{"compound": "CdCuO₂", "space_group": "R3m", "method": "LDA", "density of states within about 0.2 eV of the Fermi level [states/eV per atom]": 0.830, "mean Fermi velocity [10⁵ m/s]": 1.878, "largest spin moment on one atom [μB]": 0.000}
{"compound": "B1 SnC", "method": "PBEsol", "density of states within about 0.2 eV of the Fermi level [states/eV per atom]": 0.420, "mean Fermi velocity [10⁵ m/s]": 6.662, "shear modulus (Hill average) [GPa]": 105.8, "Young's modulus (Hill average) [GPa]": 256.6, "elastic constant C11 [GPa]": 266.6, "elastic constant C12 [GPa]": 89.88}
{"compound": "TiHf", "space_group": "Pmm2", "system": "keeping the TiNb lattice", "method": "r2SCAN", "density of states within about 0.2 eV of the Fermi level [states/eV per atom]": 0.889}
{"compound": "Zr₆NiZn", "space_group": "Pm3̄", "method": "PBEsol", "density of states within about 0.2 eV of the Fermi level [states/eV per atom]": 1.284}
{"compound": "CGeSi4", "space_group": "Imm2", "system": "-1.5% uniaxial strain along [100]", "method": "PBEsol", "density of states within about 0.2 eV of the Fermi level [states/eV per atom]": 0.094, "energy relative to the unstrained cell [meV/atom]": 1.793, "uniaxial stress, positive in tension [GPa]": -2.251}
{"compound": "TaCrC2", "space_group": "P-6m2", "method": "PBE", "density of states within about 0.2 eV of the Fermi level [states/eV per atom]": 0.678, "mean Fermi velocity [10⁵ m/s]": 3.460}
{"compound": "Fe₃Co₂Ni", "space_group": "P4/mmm", "system": "uniaxial strain ∥ [001]: +1%", "method": "LDA", "remark": "doubtful: the average over energy may be far from the value at the Fermi level itself, and can even change the other way", "density of states within about 0.2 eV of the Fermi level [states/eV per atom]": 1.180, "spin polarisation near the Fermi level [%]": -71.91}
{"compound": "Ni2AuPb", "space_group": "Fm-3m", "system": "on the lattice of Ni2AuSn", "method": "PW91", "density of states within about 0.2 eV of the Fermi level [states/eV per atom]": 0.535, "mean Fermi velocity [10⁵ m/s]": 6.471, "largest spin moment on one atom [μB]": 0.000}
{"compound": "Cd₃CTe", "space_group": "Pmmm", "method": "revTPSS", "density of states within about 0.2 eV of the Fermi level [states/eV per atom]": 0.233}
{"compound": "FeCoPdAu", "space_group": "Pmmm", "system": "applied [001]–[100] shear of +4.5%", "method": "PBEsol", "density of states within about 0.2 eV of the Fermi level [states/eV per atom]": 0.856, "mean Fermi velocity [10⁵ m/s]": 3.126, "spin polarisation near the Fermi level [%]": -68.99, "largest spin moment on one atom [μB]": 3.003, "energy relative to the unstrained cell [meV/atom]": 10.92, "shear stress [GPa]": 5.864}
{"compound": "PtSn₂", "space_group": "Fm3̄m", "system": "keeping the PtAl₂ lattice", "method": "PBE", "density of states within about 0.2 eV of the Fermi level [states/eV per atom]": 0.278, "mean Fermi velocity [10⁵ m/s]": 7.897, "Drude plasma energy (mean over directions) [eV]": 5.603, "resistivity times mean free path, ρλ (mean over directions) [10⁻¹⁶ Ω m²]": 15.42}
{"compound": "AlZr", "space_group": "P6̄m2", "method": "PBE", "density of states within about 0.2 eV of the Fermi level [states/eV per atom]": 1.167}
{"compound": "PtCuAsS₂", "space_group": "Cmc2₁", "method": "optB88-vdW", "remark": "doubtful", "density of states within about 0.2 eV of the Fermi level [states/eV per atom]": 0.089}
{"compound": "InAlTe₃", "space_group": "R3̄", "method": "WC", "remark": "doubtful", "density of states within about 0.2 eV of the Fermi level [states/eV per atom]": 0.026}
{"compound": "Th2Cu", "space_group": "I4/mcm", "method": "rev-vdW-DF2", "density of states within about 0.2 eV of the Fermi level [states/eV per atom]": 1.153}
{"compound": "CaN2", "space_group": "I4/mmm", "method": "rev-vdW-DF2", "density of states within about 0.2 eV of the Fermi level [states/eV per atom]": 0.455, "mean Fermi velocity [10⁵ m/s]": 5.372}
{"compound": "AuSbO₂", "space_group": "R3̄m", "system": "at a pressure of 10 GPa", "method": "PBE", "remark": "doubtful", "density of states within about 0.2 eV of the Fermi level [states/eV per atom]": 0.071}
{"compound": "Ti₂VMoN₂", "space_group": "Imm2", "system": "uniaxial strain ∥ [010]: -1%", "method": "r2SCAN", "density of states within about 0.2 eV of the Fermi level [states/eV per atom]": 0.675, "energy relative to the unstrained cell [meV/atom]": 1.423, "uniaxial stress, positive in tension [GPa]": -3.582}
{"compound": "MnCoFe₂", "space_group": "C2/m", "system": "applied [100]–[010] shear of +1.12%", "method": "PBEsol", "remark": "doubtful", "density of states within about 0.2 eV of the Fermi level [states/eV per atom]": 1.575, "mean Fermi velocity [10⁵ m/s]": 2.476, "spin polarisation near the Fermi level [%]": 1.45, "largest spin moment on one atom [μB]": 1.248, "energy relative to the unstrained cell [meV/atom]": 0.433, "shear stress [GPa]": 1.198}
{"compound": "fcc In", "method": "PBE", "density of states within about 0.2 eV of the Fermi level [states/eV per atom]": 0.452, "mean Fermi velocity [10⁵ m/s]": 14.64}
{"compound": "PbZn₂PSb", "space_group": "P4mm", "system": "at a pressure of 4 GPa", "method": "PBE", "density of states within about 0.2 eV of the Fermi level [states/eV per atom]": 0.407}
{"compound": "ZrMoPBr", "space_group": "Pmm2", "method": "PBE+D3(BJ)", "density of states within about 0.2 eV of the Fermi level [states/eV per atom]": 0.492, "mean Fermi velocity [10⁵ m/s]": 2.292}
{"compound": "MoP", "space_group": "P6₃/mmc", "method": "PBE", "density of states within about 0.2 eV of the Fermi level [states/eV per atom]": 0.841, "mean Fermi velocity [10⁵ m/s]": 4.759}
{"compound": "SrMn₂As₂", "space_group": "P3̄m1", "system": "ε_biax = +2% in the (0001) plane", "method": "LDA", "remark": "not the ground state", "density of states within about 0.2 eV of the Fermi level [states/eV per atom]": 0.841, "spin polarisation near the Fermi level [%]": -9.54, "largest spin moment on one atom [μB]": 2.289, "experiment": "unstrained SrMn2As2 (trigonal CaAl2Si2-type, P-3m1): ordered moment = 3.6 μB (for Mn, neutron diffraction)"}